Experimentally, YTaO4 (P2/c) has a volume of 12.21 Å³/atom (diffraction). We ran PBEsol on M'-yttrium tantalate and found that its volume is 12.1 Å³ per atom.
Experiment gives ScN (Fm-3m) a volume of 11.46 Å³/atom (diffraction). When cubic scandium nitride is calculated with SCAN, the volume is 11.4 Å³ per atom.